C10H8O4N6 (P-1): calculated and measured properties

Volume: calculated: r²SCAN+rVV10 10.1 Å³/atom | lab: 10.57 Å³/atom (100 K, diffraction)